Calculated properties

Crystal; Symmetry; System; Functional; Remark; Result; observed
ordered TiSi0.75Ge0.25; P2/m; -; PET-OMat-S (machine-learned potential); -; bulk modulus 122 GPa; -
rutile MgF2; P42/mnm; +1.6% uniaxial strain along [110]; vdW-DF-C09; -; volume 11.2 Å³ per atom; unstrained MgF2 (P42/mnm): volume = 10.88 Å³/atom (diffraction)
K2NiF4-type barium orthoplumbate; -; applied [001]–[110] shear of +3.6%; DFT (PBE); without LO-TO splitting; highest zone-center phonon 519 cm⁻¹; -
ScGe2GaTe5; P3m1; -; DFT-LDA; -; density of states at the Fermi level 0.420 states/eV per atom; -
Ga6PN5; P31m; (0001)-plane biaxial strain: +1.5%; DFT (PBEsol); -; volume 12.9 Å³ per atom; -
SrNiAs; P213; -; DFT (PBE); -; magnetic moment 0.00 μB per atom; -
RbPb2PBr2; P-6m2; -2% biaxial strain in the (0001) plane; DFT (PBEsol); -; "energy relative to the unstrained cell 4.222 meV/atom; mean in-plane stress, positive in tension -1.060 GPa"; -
ordered Nb0.5Ta0.5Al5; P312; -; r2SCAN meta-GGA; doubtful: it includes the strain energy of another functional's geometry; formation energy -0.21 eV per atom; -
AlYO3; P3m1; +2% biaxial strain in the (0001) plane, other dimensions held; DFT (PBEsol); -; "lowest optical phonon at the zone centre (negative if imaginary) 135.7 cm⁻¹; mean electronic relative permittivity 4.129"; unstrained AlYO3 (orthorhombic distorted perovskite (Pbnm), Pnma): electronic permittivity = 3.7 (single crystal, along c, 300 K, spectroscopic ellipsometry)
cuprous chromite; C2/m; +0.8% [001] uniaxial strain; r2SCAN meta-GGA; -; "hole mass (harmonic mean over directions) 1.540 m_e; largest spin moment on one atom 2.805 μB"; unstrained CuCrO2 (R-3m): ordered moment = 2.8 μB (single crystal, for Cr, 5 K, neutron diffraction)
Cu2GaAlTe4; I-4; -; rSCAN; doubtful: it includes the strain energy of another functional's geometry; formation energy -0.40 eV per atom; -
HfZrTi2O8; C222; -; PET-OMat-S (machine-learned potential); -; volume 13.0 Å³ per atom; -